{"formula": "TiFe6Ge6", "sg": "Immm", "xc": "DFT-r2SCAN", "formation energy from the elements [eV atom⁻¹]": -0.14}
{"formula": "SnHfS2Te2", "sg": "P-3m1", "case": "(0001) plane strained biaxially by +2%", "xc": "rev-vdW-DF2", "mean atomic volume [Å³/atom]": 26.7}
{"formula": "PtYb", "sg": "Pm-3m", "case": "(111) plane strained biaxially by +2.4%, remaining dimensions unchanged", "xc": "AM05", "mean Fermi speed [10⁵ m/s]": 0.352}
{"formula": "Ni3Pd2Co3", "sg": "P3m1", "xc": "MACE-MPA-0 (machine-learned potential)", "lowest zone-center optical phonon frequency (negative if imaginary) [cm⁻¹]": 50.45}
{"formula": "Fe2TiSr3O9", "sg": "P4/mmm", "case": "+1.6% uniaxial deformation along [110]", "xc": "DFT (LDA)", "theoretical band gap [eV]": 0.00}
{"formula": "cupric molybdate (CuMoO4)", "sg": "C2/c", "xc": "DFT (LDA)", "magnetization M [μB per atom]": 0.05}
{"formula": "Co7Mo3W2Nb", "sg": "R3m", "xc": "v2-sregTM", "magnetization M [μB per atom]": 0.21}
{"formula": "Pd10CdGaAs2", "sg": "Pmmm", "xc": "PET-OMAD-S (machine-learned potential)", "lowest zone-center optical phonon frequency (negative if imaginary) [cm⁻¹]": 74.79}
{"formula": "yttrium oxide iodide (YOI)", "sg": "R-3m", "xc": "DFT (LDA)", "electron effective mass [m0]": 1.27}
{"formula": "PdPtBi2O8", "sg": "P2/m", "xc": "vdW-DF2", "average DOS within approximately ±0.4 eV of the Fermi level [states/eV per atom]": 0.395}
{"formula": "PdTi", "sg": "P4/mmm", "xc": "DFT-HSE06", "average DOS within approximately ±0.2 eV of the Fermi level [states/eV per atom]": 0.727, "mean Fermi speed [10⁵ m/s]": 5.977}
{"formula": "Fe6PtPdNi2", "sg": "P4mm", "case": "-4.5% biaxial strain in the (001) plane, other dimensions held", "xc": "DFT-HSE06", "magnetization M [μB per atom]": 2.03}
{"formula": "Pd2B", "sg": "Pnnm", "case": "-2.4% uniaxial strain along [010]", "observed": "unstrained Pd2B (Pnnm): volume = 12.47 Å³/atom (diffraction)", "xc": "DFT-r2SCAN", "mean atomic volume [Å³/atom]": 12.7}
{"formula": "Co6HfGe6", "sg": "P6/mmm", "xc": "DFT-r2SCAN", "lattice parameter a [angstrom]": 5.008, "unit cell dimension c [angstrom]": 7.680, "volumetric mass density [g/cc]": 9.636, "average nearest-neighbor distance [angstrom]": 2.427}
{"formula": "corundum-type Ta2Mg4O9", "sg": "P-3c1", "case": "(11-20) plane strained biaxially by +2%, remaining dimensions unchanged", "xc": "rev-vdW-DF2", "theoretical band gap [eV]": 4.28}
{"formula": "CaMg3La2Ni4", "sg": "C222", "xc": "DFT-PBEsol", "theoretical band gap [eV]": 0.00}
{"formula": "Sn3GaIr4La2", "sg": "P-4m2", "xc": "vdW-DF-C09", "average DOS within approximately ±0.2 eV of the Fermi level [states/eV per atom]": 0.675}
{"formula": "V5Nb", "sg": "P-3m1", "case": "-1% uniaxial deformation along [0001]", "xc": "DFT-r2SCAN", "lattice parameter a [angstrom]": 4.325, "unit cell dimension c [angstrom]": 5.214, "volumetric mass density [g/cc]": 6.833, "average nearest-neighbor distance [angstrom]": 2.534, "shortest Nb–neighbor distance in the first coordination shell [angstrom]": 2.607, "maximum first-shell Nb–neighbour separation r_max [angstrom]": 2.658}
{"formula": "Rh6Hf7", "sg": "R-3m", "xc": "DFT-r2SCAN", "lattice parameter a [angstrom]": 5.424, "unit cell dimension c [angstrom]": 26.88, "volumetric mass density [g/cc]": 13.58, "average nearest-neighbor distance [angstrom]": 2.711}
{"formula": "Mg2PbS3", "sg": "P-3m1", "xc": "MACE-MPA-0 (machine-learned potential)", "mean atomic volume [Å³/atom]": 20.8}
{"formula": "WSeTe", "case": "sheet", "xc": "DFT (LDA)", "conduction band minimum below the vacuum level [eV]": 4.66}
{"formula": "In4P2BiSb", "sg": "Pm", "xc": "DFT-HSE06", "theoretical band gap [eV]": 0.00}
{"formula": "AlGaZnS4", "sg": "I-4", "case": "(001) plane strained biaxially by -1.2%", "xc": "DFT-r2SCAN", "remark": "doubtful", "hole conductivity effective mass (directional harmonic mean) [m0]": 0.553}
{"formula": "C4Cl3CoO4Pb", "sg": "R3", "xc": "rVV10", "compression modulus [GPa]": 11}
{"formula": "1T-niobium(IV) telluride", "case": "-1.6% uniaxial deformation along [11-20]", "observed": "unstrained NbTe2 (C2/m): band gap = 0 eV (a metal, no gap)", "xc": "rVV10", "theoretical band gap [eV]": 0.00}
{"formula": "Zn2PbCs2S4", "sg": "C2/m", "case": "(001) plane strained biaxially by +1.6%, remaining dimensions unchanged", "xc": "DFT-r2SCAN", "hole conductivity effective mass (directional harmonic mean) [m0]": 1.238, "optical transition energy (median) [eV]": 5.582, "energy relative to the unstrained structure [meV per atom]": 2.887, "mean biaxial stress (tension positive) [GPa]": 1.150}
{"formula": "AuIn", "sg": "P21/m", "observed": "AuIn (phase not stated): formation enthalpy = -10.8 kcal/mol (298.15 K)", "xc": "optPBE-vdW", "formation energy from the elements [eV atom⁻¹]": -0.23}
{"formula": "SnAu2Sb2", "sg": "R-3m", "case": "(0001) plane strained biaxially by +3%, remaining dimensions unchanged", "xc": "MACE-MPA-0 (machine-learned potential)", "energy relative to the unstrained structure [meV per atom]": 16.04, "mean biaxial stress (tension positive) [GPa]": 3.192}
{"formula": "carborundum (SiC)", "sg": "Imm2", "observed": "SiC (cubic, beta, F-43m): formation enthalpy = -65.3 kJ/mol, or -0.338 eV/atom (298.15 K)", "xc": "SevenNet-l3i5 (machine-learned potential)", "remark": "doubtful: it includes the strain energy of another functional's geometry", "formation energy from the elements [eV atom⁻¹]": 0.69}
{"formula": "Hg2Cd3S4Te", "sg": "R3m", "xc": "DFT-PBEsol", "mean atomic volume [Å³/atom]": 26.7}
{"formula": "AuCdSb", "sg": "P6_3mc", "xc": "HSE03", "theoretical band gap [eV]": 0.00}
{"formula": "BiPd9Fe2", "sg": "I4/mmm", "xc": "DFT-r2SCAN", "remark": "not the ground state", "theoretical band gap [eV]": 0.00}